At the HSE06+D3(BJ) level, a 2D form of nickel(II) telluride (two layers, parallel, Te over Ni) shows a density of electronic states g(E) within roughly 0.2 eV on either side of the Fermi level of 0.544 states/eV per atom.
According to HSE06, Ag (Im-3m) has a volume of 18 Å³/atom. As measured, Ag (Fm-3m) has a volume of 16.87 Å³/atom (diffraction).